crystal; symmetry; case; theory; calculated band gap [eV]; experiment
tetragonal Cu3TeSe; P4mm, no. 99; 1 + 1 superlattice; DFT-PBE; 0.0; -
trigonal NbTaN2; P-3m1, no. 164; -; DFT-PBE; 0.0; -
trigonal GaYN2; P3m1, no. 156; -; rev-vdW-DF2; 0.9; -
PdPb4; Ccce; -; PW91; 0.0; -
GaS; -; sheet, two layers, turned 180°, S over Ga; r2SCAN+D3(BJ); 2.4; -
orthorhombic Zn2SeS; Pmn21, no. 31; -; SCAN; 2.2; -
hexagonal MoSTe; P63mc, no. 186; -; GW (G0W0 from PBE); 0.7; -
CdZnSSe; R3m; -; DFT-PBE; 1.0; Cd0.5Zn0.5S0.5Se0.5 (wurtzite, P63mc): band gap = 2.43 eV (film, 300 K, optical transmission)
hexagonal ZnHgS2; P63mc, no. 186; -; TPSS; 0.6; -
WS2; -; sheet, two layers, turned 180°, S over a hollow; HSE06@PBE; 2.0; -
trigonal AlLiS2; P3m1, no. 156; -; GW (G0W0 from PBE); 3.2; -
Sb2Se2Te; -; sheet, two layers, parallel, Se over Te; DFT-HSE06; 0.6; -